At the SCAN level, cubic BaTiO3 [Pm-3m] (-1.2% biaxial strain in the (001) plane) shows a volume per atom of 12.5 Å3/atom. Experiment gives unstrained BaTiO3 (Pm-3m) a volume of 13.61 Å³/atom (diffraction). According to SCC-DFTB (tight binding), diamond cubic Si has a volume per atom of 20.3 Å3/atom. In the lab, it shows a volume of 20.02 Å³/atom (diffraction).